Simulation summary

Experiment gives BiCuSeO (P4/nmm) a = 3.921, c = 8.913 Å (ZrCuSiAs-type tetragonal, powder, XRD refinement) and a density of 8.9 g/cm³ (298 K, theoretical density from cell).
Q: What does GGA-PBE give for BiCuSeO (P4/nmm, tetragonal)?
A: The unit-cell edge length a is 3.949 Å, the cell parameter along the c axis is 9.109 Å, the crystallographic density Dx is 8.593 g/cm^3, the mean NN distance is 2.439 Å and the separation of the closest pair of atoms is 2.347 Å.

Q: What does GGA-PBE give for the (110) surface of NiAg (Pm-3m) (8.5 Å film) (remark: doubtful)?
A: The spin polarisation near the Fermi level is -75.14 %.

Q: What does PET-MAD-S 1.6 (machine-learned potential) give for neutral Ti on the Hf site in ordered Hf0.5Ti0.5N (P4/mmm, tetragonal) (supercell size: 32 atoms, reference: pure elements)?
A: The defect formation energy is -0.21 eV.

Q: What does r²SCAN give for a neutral native Ge interstitial in ordered Si0.5Ge0.375Sn0.125 (P3m1, trigonal) (supercell size: 32 atoms, reference: pure elements) (remark: doubtful: it includes the strain energy of another functional's geometry)?
A: The defect formation energy is 2.89 eV.

Task: estimate the GGA-PBE result for Zn2CdS3 (Cmc21, orthorhombic).
Answer: crystallographic density Dx 4.274 g/cm^3, mean NN distance 2.394 Å, unit-cell edge length a 11.88 Å, lattice constant b 6.866 Å, cell parameter along the c axis 6.464 Å and Cd–neighbour distance averaged over the 4 closest atoms 2.565 Å

Task: estimate the GGA-PBE result for substitutional F on the O site (next to 1 Nb and 2 V) in VNbO4 (Imm2, orthorhombic) (doped with 25% fluorine) (remark: doubtful: the average over energy may be far from the value at the Fermi level itself, and can even change the other way).
Answer: density of states N(E) averaged over approximately EF ± 0.4 eV 0.263 states/eV per atom and spin polarisation near the Fermi level 32.69 %

Task: estimate the GGA-PBEsol result for V2CrFe (P4/mmm, tetragonal) (remark: without LO-TO splitting).
Answer: highest phonon wavenumber at q = 0 (without LO–TO splitting) 362 cm⁻¹

Q: What does HSE give for a neutral S vacancy in Pb3S2Se (Immm) (30-atom cell)?
A: The theoretical widest band gap in the vicinity of the Fermi level is 0.638 eV and the theoretical gap between the highest occupied and lowest unoccupied levels is 0.638 eV.

Q: What does DFT-LDA give for VRu2IrO8 (Pm, monoclinic)?
A: The density of states N(E) averaged over approximately EF ± 0.4 eV is 0.626 states/eV per atom, the spin polarisation near the Fermi level is 15.75 %, the maximum spin magnetic moment on a single atom is 0.317 μ_B and the enthalpy of mixing ΔH_mix from the P2/m end members Ru3IrO8 and V3IrO8 is 15.03 meV/atom.

Q: What does RPBE give for a (0001)-oriented slab of WSi2 (thickness: approx. 9 Å)?
A: The workfunction is 4.14 eV.

Q: What does GGA-PBEsol give for a neutral vacant N site (site 2 of 5) in ordered Sc0.625Al0.375N (P-6m2, hexagonal) (supercell size: 48 atoms, reference: pure elements)?
A: The defect formation energy is 4.01 eV.

Task: estimate the GGA-PBE result for neutral Bi on the Pd site in Pd3Bi2S2 (R-3m, rhombohedral) (supercell size: 28 atoms, reference: pure elements) (remark: doubtful: it includes the strain energy of another functional's geometry).
Answer: defect formation energy 2.64 eV

Q: What does GGA-PBEsol give for an ordered MnSe0.5Te0.5(11-20) slab (R3m, rhombohedral) (film thickness 6.3 Å) (remark: not the ground state)?
A: The E_surf is 0.39 J/m^2.

Q: What does SevenNet-l3i5+D3(BJ) (machine-learned potential) give for Na3AgO (Pm-3m, cubic)?
A: The volume per atom is 20.1 Å³/atom.

Q: What does GGA-PBE give for ordered Sn0.5Si0.5C (R3m, rhombohedral)?
A: The lowest Γ-point phonon frequency excluding acoustic modes (imaginary reported as negative) is 168.7 cm⁻¹.

Task: estimate the DFT-LDA result for substitutional P on the C site in rocksalt VC (on 1 of 16 sublattice sites).
Answer: density of states N(E) averaged over approximately EF ± 0.4 eV 0.495 states/eV per atom

Measurements on SiO2 (quartz, P3121) find a band gap of 9.0 eV (approximate).
Q: What does GGA-PBEsol give for moganite (SiO2)?
A: The theoretical energy band gap is 5.67 eV.

Task: estimate the GGA-PBEsol result for a LiZn(110) slab (Pm-3m, cubic) (film thickness 4.3 Å).
Answer: density of states N(E) averaged over approximately EF ± 0.2 eV 0.569 states/eV per atom

Task: estimate the GGA-PBE result for a Zr3MoN4(11-20) slab (P-6m2, hexagonal) (film thickness 6.2 Å).
Answer: E_surf 1.80 J/m^2

Task: estimate the GGA-PBE result for Ga substituting for Ge in Cd3GeS4 (R3m) (1 in 4) (remark: doubtful: it includes the strain energy of another functional's geometry).
Answer: substitution energy -0.19 eV

Q: What does PBE+D3(BJ) give for a Mg2ZnO3(001) slab (Immm, orthorhombic) (film thickness 13.6 Å) (remark: doubtful: it includes the strain energy of another functional's geometry)?
A: The E_surf is 2.49 J/m^2.

Task: estimate the GGA-PBEsol result for substitutional Ni on the Ag site in AgIn3 (P63/mmc, hexagonal) (on 1 of 6 sublattice sites).
Answer: density of states N(E) averaged over approximately EF ± 0.4 eV 0.432 states/eV per atom

Task: estimate the rSCAN result for a neutral vacant Zr site in C15 ZrMo2 (zirconium-rich, 24 atoms/cell) (remark: doubtful: it includes the strain energy of another functional's geometry).
Answer: defect formation energy 5.74 eV

When GeSe (Pnma) is measured, the smallest direct gap is 1.15 eV (single crystal, room-temperature absorption).
Task: estimate the TPSS result for rhombohedral GeSe (R3m, rhombohedral).
Answer: theoretical Eg (direct) 0.297 eV